I$_{6}$NbTi [Fm$\bar{3}$m], pressure: 1 GPa
functional: LDA
mean atomic volume: 39.9 Å³/atom

hexagonal MgZrInC [P-6m2]
functional: r2SCAN
mean atomic volume: 18.4 Å³/atom

HgTe [P3221]
functional: PBEsol
mean atomic volume: 29.9 Å³/atom
experiment: HgTe (F-43m): volume = 33.70 Å³/atom (diffraction)

Ge5SiN8 [Pm], at 20 GPa
functional: PET-OMat-S (machine-learned potential)
mean atomic volume: 11.2 Å³/atom